First-principles data

trigonal Bi2SnCo3Zr3Li (P3m1); HSE; calculated E_gap 1.23 eV
tetragonal PtTa4P (P4/mcc); HSE; calculated E_gap 0.00 eV
triclinic C3H5NS2 (P-1); HSE; calculated E_gap 3.82 eV
wurtzite ZnSe; HSE; calculated E_gap 2.52 eV; vs measured: band gap = 2.8 eV (wurtzite)
cubic MgTe (Fm-3m); HSEsol; calculated E_gap 1.08 eV; vs measured: MgTe (phase not stated): band gap = 3.5 eV (approximate)
Hg(IO3)2 (P21/c); r2SCAN+rVV10; calculated E_gap 3.07 eV
orthorhombic CuBO3 (Pnma); r2SCAN+U; calculated E_gap 0.46 eV
monoclinic Ga2CuF7 (C2/c); an optimally tuned hybrid with spin-orbit coupling; calculated E_gap 5.39 eV
hexagonal AlTi2Mg3B12 (P6mm); r²SCAN; calculated E_gap 0.00 eV
orthorhombic Lu2BaO4 (Cmcm); HSE; calculated E_gap 4.38 eV
hexagonal WSi (P-6m2); r²SCAN; calculated E_gap 0.00 eV
tetragonal Y2S3 (P-4m2); HSE; calculated E_gap 1.20 eV; vs measured: Y2S3 (monoclinic, P21/m): band gap = 2.58 eV
orthorhombic CrZnKO4F (Pna2_1); HSE; calculated E_gap 3.76 eV
hexagonal ordered Ga0.25Al0.75N (P6_3mc); HSE; calculated E_gap 4.95 eV; vs measured: Ga0.25Al0.75N (alloy, wurtzite, P63mc): band gap = 5.25 eV (film, 300 K, deep-UV photoluminescence)
triclinic FeMnBi2O6 (P1); HSE; calculated E_gap 2.67 eV
Cs2WO2Cl4 (Imm2); PBE0; calculated E_gap 5.03 eV
rhombohedral InSbSeS2 (R3m); HSE; calculated E_gap 1.30 eV
trigonal Bi2LaTe4I (P3m1); optB86b-vdW; calculated E_gap 0.78 eV
LiAl2O4H (R-3m); HSE; calculated E_gap 8.11 eV
orthorhombic ordered Sn0.5Ge0.5O2 (Cmmm); an optimally tuned hybrid with spin-orbit coupling; calculated E_gap 3.67 eV
trigonal CaAs2O6 (P-31m); HSE; calculated E_gap 5.85 eV
NaPtAlO4 (Imma); HSE; calculated E_gap 3.66 eV
rhombohedral CaTl8O5 (R-3m); HSE06 with spin-orbit coupling; calculated E_gap 1.03 eV
LiAlTe2 (I-42d); G0W0 with spin-orbit coupling; calculated E_gap 3.53 eV
NaInSb2 (P21); HSE; calculated E_gap 0.96 eV
zinc blende GaSb; HSE; calculated E_gap 0.86 eV; vs measured: band gap = 0.67 eV (298 K)
rhombohedral ordered Mg0.5Hg0.5O (R-3m); HSE; calculated E_gap 3.21 eV
orthorhombic NbPaO5 (Pnma); HSE; calculated E_gap 3.94 eV
rhombohedral Bi3TlTe2I6 (R-3m); HSE06 with spin-orbit coupling; calculated E_gap 0.91 eV
trigonal Sc2CuAgTe4 (P3m1); HSE; calculated E_gap 0.96 eV
orthorhombic Al7ZnSc3Ge (Cmcm); r²SCAN; calculated E_gap 0.00 eV
AgCuCdSiSe4 (I-4); HSE; calculated E_gap 1.41 eV